With LDA, we obtain for InCu3O2 (R-3m, #166) (+3.6% biaxial strain parallel to (0001)) a volume of 15.2 Å³/atom. With rev-vdW-DF2, we obtain for Ge2Sb2Se5 (P-3m1) a volume of 25.1 Å³/atom. With PBE, we obtain for 4H-zinc sulfide a volume of 20.2 Å³/atom. Experiment gives it a volume of 19.81 Å³/atom (4-layer polytype, diffraction). Calculations on HgZnS2 (P3m1, #156) ([0001] axis strained uniaxially by +1.6%) with Stillinger-Weber (force field) yield a volume of 22.4 Å³/atom. With PET-OMat-S (machine-learned potential), we obtain for Fe9Ga2Al (I4/mmm, #139) a volume of 11.8 Å³/atom. Calculations on Zn5Se4Te (I-4m2, #119) with PET-MAD-S 1.6 (machine-learned potential) yield a volume of 23.8 Å³/atom. With MACE-MPA-0 (machine-learned potential), we obtain for In2Ga2P3Sb (Amm2, #38) (+1% biaxial strain parallel to (010)) a volume of 26.1 Å³/atom. Calculations on Ba2Mn2Sb2O (P63/mmc, #194) ([0001] axis strained uniaxially by -0.5%) with PBE yield a volume of 27.9 Å³/atom. In experiments on unstrained Ba2Mn2Sb2O (P63/mmc), the volume is 27.50 Å³/atom (diffraction). With MACE-MPA-0 (machine-learned potential), we obtain for La4MgOS6 (P63mc, #186) ([0001] axis strained uniaxially by +2%) a volume of 22.6 Å³/atom. With r²SCAN, we obtain for C11b Cr2Al (I4/mmm) a volume of 12.4 Å³/atom. Calculations on m-zirconia with PBEsol yield a volume of 11.6 Å³/atom. When ZrO2 (P21/c) is measured, the volume is 11.72 Å³/atom (diffraction). Calculations on delafossite copper indium oxide (R-3m, #166) with PBE yield a volume of 14.3 Å³/atom. When CuInO2 (R-3m) is measured, the volume is 13.60 Å³/atom (diffraction). Calculations on cubic aluminum phosphide (+1% biaxial strain parallel to (001)) with r²SCAN yield a volume of 20.7 Å³/atom. Calculations on HfTiNi2Sn2 (Pmn21, #31) (+4.5% biaxial strain parallel to (100)) with PET-MAD-S 1.6 (machine-learned potential) yield a volume of 19.0 Å³/atom. With MACE-MPA-0 (machine-learned potential), we obtain for Ni6MoSi6 (P6/mmm) (+1.2% biaxial strain in the (0001) plane) a volume of 12.0 Å³/atom. Calculations on FeAsO3 (R3m, #160) with SevenNet-l3i5 (machine-learned potential) (remark: not the ground state) yield a volume of 13.5 Å³/atom.